Computed values

cubic cobalt monogermanide, under 4 GPa pressure
functional: PET-MAD-S 1.6 (machine-learned potential)
remark: without LO-TO splitting
highest phonon wavenumber at q = 0 (without LO–TO splitting): 307 cm^-1

Ag6 As1 P1 (P-6m2)
functional: PET-OMAD-S (machine-learned potential)
remark: without LO-TO splitting
highest phonon wavenumber at q = 0 (without LO–TO splitting): 239 cm^-1

β-Ti3Au (Pm-3n), biaxially strained by +0.8% in the (001) plane
functional: PBEsol
remark: without LO-TO splitting
highest phonon wavenumber at q = 0 (without LO–TO splitting): 315 cm^-1

tetragonal barium titanate (P4mm), +2.4% strain applied along the [110] axis
functional: PBEsol
remark: without LO-TO splitting
highest phonon wavenumber at q = 0 (without LO–TO splitting): 507 cm^-1
experimental value: unstrained BaTiO3 (P4mm): highest zone-centre phonon = 515 cm⁻¹ (single crystal, Raman)

C1 N2 Nb1 Ti2 (I4mm)
functional: PET-OMat-S (machine-learned potential)
remark: without LO-TO splitting
highest phonon wavenumber at q = 0 (without LO–TO splitting): 669 cm^-1

rocksalt scandium nitride (Fm-3m)
functional: PBEsol
remark: without LO-TO splitting
highest phonon wavenumber at q = 0 (without LO–TO splitting): 304 cm^-1
experimental value: ScN (Fm-3m): highest zone-centre phonon = 340.7 cm⁻¹ (film, spectroscopic ellipsometry)

wurtzite boron phosphide (P6_3mc)
functional: MACE-MPA-0 (machine-learned potential)
remark: without LO-TO splitting
highest phonon wavenumber at q = 0 (without LO–TO splitting): 510 cm^-1
experimental value: BP (zinc blende, F-43m): highest zone-centre phonon = 794 cm⁻¹ (300 K, Raman scattering)

Mo1 S1 Se1 (P6_3mc), (0001) in-plane biaxial strain of +2.25%, no out-of-plane cell relaxation
functional: PBE+D3(BJ)
remark: without LO-TO splitting
highest phonon wavenumber at q = 0 (without LO–TO splitting): 427 cm^-1
experimental value: Mo1 S1 Se1 (Janus 2H-type monolayer, P3m1): highest zone-centre phonon = 444 cm⁻¹ (monolayer, 10 K, Raman)